Computed values

We ran HSEsol on Ag6NiF8 in R-3 and found that its highest spin magnetic moment among all atomic sites is 1.769 μ_B.
We ran r2SCAN+rVV10 on Pb on the Ti site (Pb_Ti) in CaTiF5 in C2/c (x_Pb = 16.7%) (remark: doubtful: this method may have relaxed the cell to another structure than the given one) and found that its highest spin magnetic moment among all atomic sites is 0.734 μ_B.
When Cu2AgNi3O6 in C2/m is calculated with HSE, the highest spin magnetic moment among all atomic sites is 1.199 μ_B.
We ran GGA-PBEsol on the (110) surface of MnFeGa in I4mm (5.5 Å film) (remark: doubtful: the cells may be in different spin or electronic states, so their differences needn't come from the stated change) and found that its highest spin magnetic moment among all atomic sites is 2.364 μ_B.
We ran N12 on PbCo2F6 in P-31m and found that its highest spin magnetic moment among all atomic sites is 2.639 μ_B.
When CmO in Fm-3m is calculated with HSE (remark: not the ground state), the highest spin magnetic moment among all atomic sites is 6.489 μ_B.
When Ni2SiO4 in Fd-3m is calculated with PBEsol+SOC, the highest spin magnetic moment among all atomic sites is 1.552 μ_B and the largest magnitude of the atomic orbital moment μL is 0.156 μ_B. As measured, Ni2SiO4 (Pnma) has an ordered moment of 2.08 μB (for Ni, the larger of two sites' moments, at 2 K, by neutron diffraction, on a powder).
We ran r²SCAN on Nb substituting for Co in PtCoO2 in R-3m (1 in 7) and found that its highest spin magnetic moment among all atomic sites is 0.283 μ_B.
When a (010)-oriented TlNi3O6 surface in C2/m (thickness t = 16.9 Å) is calculated with r²SCAN, the highest spin magnetic moment among all atomic sites is 0.817 μ_B.
When a (001)-oriented CsTiTe2 surface in C2/c (thickness t = 11.8 Å) is calculated with HSE, the highest spin magnetic moment among all atomic sites is 1.035 μ_B.
We ran HSE on Ba2SnPbOs2O12 in C2 and found that its highest spin magnetic moment among all atomic sites is 0.721 μ_B.
When the neutral vanadium self-interstitial in BeV2O6 in C2 (36-atom simulation cell) is calculated with PBE0 (remark: doubtful: differences from other cells or methods may come from unequal k-meshes, smearings or other settings), the highest spin magnetic moment among all atomic sites is 0.856 μ_B.